Within DFT (PBEsol), a substitutional barium impurity at the strontium site (Ba_Sr) (site 2 of 2) in Sr3Cu4As4 (strontium copper arsenide) [P-3m1, trigonal] (1 in every 9 substituted) is found to have a density of electronic states g(E) within roughly 0.4 eV on either side of the Fermi level of 0.369 states/eV per atom.
Within DFT (PBEsol), Hg substituting for Ag in RaAgSF [P4/nmm] (1 in 8) (remark: doubtful: the moment doesn't fit the electron count, so bands are partly filled on this k-mesh) is found to have a net spin magnetic moment per cell of 0.775 μB and a largest atomic spin magnetic moment of 0.159 μB.
A neutral interstitial hydrogen atom (H_i) in La3MnGaS7 (lanthanum manganese gallium sulfide) [P6_3, hexagonal] (periodic cell with 24 atoms) was studied in DFT (PBEsol) (remark: not the ground state), where its net spin magnetic moment per cell equals 9 μB and its largest atomic spin magnetic moment equals 3.895 μB.
the Mg-Pt-Zn compound MgPt4Zn3 [I4/mmm, tetragonal] was studied in r²SCAN+SOC, where its density of electronic states g(E) within roughly 0.4 eV on either side of the Fermi level equals 0.221 states/eV per atom.
A sheet of In2SiS2Se [P-1] (1 layer) was studied in hybrid DFT (HSE06), where its calculated Eg equals 2.73 eV.
Within DFT (LDA), a (010) slab of Ag-Cu-In compound Ag2Cu3In [Cm, monoclinic] (t_film = 4.6 Å) is found to have a density of electronic states g(E) within roughly 0.2 eV on either side of the Fermi level of 0.327 states/eV per atom.
A substitutional lead impurity at the indium site (Pb_In) (10-fold site) in Ba-La-In compound BaLa3In2 [Pmc2_1, orthorhombic] (1 in every 8 substituted) was studied in WC (remark: doubtful: it includes the strain energy of another functional's geometry), where its substitution energy equals -0.39 eV.
Within hybrid DFT (HSE06), zirconium dioxide (ZrO2) [C2/m, monoclinic] is found to have a calculated Eg^dir of 6.162 eV. Measurements on ZrO2 (monoclinic, P21/c) find a smallest direct gap of 5.3 eV (electron energy loss spectroscopy).
the Ni-Ag-Al compound Ni3AgAl4 [R3m, rhombohedral] was studied in DFT (PBEsol), where its net magnetic moment μ equals 0.16 μ_B/atom.
the Mg-Sc-Pd compound Mg2ScPd3 [P4/mmm, tetragonal] was studied in hybrid DFT (HSE06), where its density of electronic states g(E) within roughly 0.4 eV on either side of the Fermi level equals 0.364 states/eV per atom.
The (100) surface of ZrTi3Ge2 [I4mm] (7.4 Å film) was studied in DFT (r2SCAN), where its vacuum work function equals 3.81 eV.
Within vdW-DF-C09, a neutral vacancy on the lanthanum sublattice (V_La) in SrLa2P2N6 [P-1, triclinic] (33-atom cell, chemical potentials of the pure elements) (remark: doubtful: it includes the strain energy of another functional's geometry) is found to have a formation energy E_f of 6.87 eV.